crystal; space group; system; functional; remark; result; observed
Ti6O; P-31m; uniaxially strained by +2% along [0001], zero transverse strain; r2SCAN+rVV10; -; D(E) averaged from about 0.2 eV below to about 0.2 eV above EF 0.731 states/eV per atom; -
Sr2RhPtSi2; P-4m2; -; AM05; -; D(E) averaged from about 0.2 eV below to about 0.2 eV above EF 0.417 states/eV per atom; -
BeSnPBi; Cc; -; PET-OMAD-S (machine-learned potential); -; "G_VRH 28.79 GPa; VRH-averaged elastic modulus E 73.95 GPa; polycrystalline Poisson's ratio ν (Hill average) 0.284; polycrystalline longitudinal elastic wave velocity vl 3.882 km/s; polycrystalline shear wave velocity 2.131 km/s; elastic-constant Debye temperature TD 244.9 K"; -
CaGa2Se2Te2; Cccm; +3.6% (001) biaxial strain; DFT-HSE06; -; "d_max from Se to its first coordination shell 2.462 Å; strain perpendicular to the (001) plane -1.754 %"; -
Sc2LiCu2; I4/mmm; at the lattice parameters of Sc2PtCu2; MACE-MPA-0 (machine-learned potential); -; K0 73 GPa; -
LaOs2Zn2C; P4/mmm; -; DFT-HSE06; without LO-TO splitting; highest-frequency Γ mode without LO–TO splitting 522 cm^-1; -
HfV6P4; P-6m2; on the lattice of HfCr6P4; DFT-r2SCAN; -; "mean NN distance 2.346 Å; average first-shell bond length around the V site 2.490 Å"; -
ScFeC2; Amm2; at the lattice parameters of ErFeC2; DFT-PBEsol; -; K0 120 GPa; -
ZnPo; Fm-3m; -; DFT (LDA); -; volume 24.5 Å³ per atom; ZnPo (F-43m): volume = 31.39 Å³/atom (diffraction)
Mn2Fe3Pt2Ni; Pmm2; -; DFT-r2SCAN; "not the ground state; doubtful"; a 3.502 Å; -
LaCuOS; P4/nmm; at the lattice parameters of LaCuOSe; DFT-PBEsol; -; εs 31.4; -
LaMnSbO6; P312; under 6 GPa; PBEsol+U; -; magnetic moment per atom 0.33 Bohr magnetons per atom; -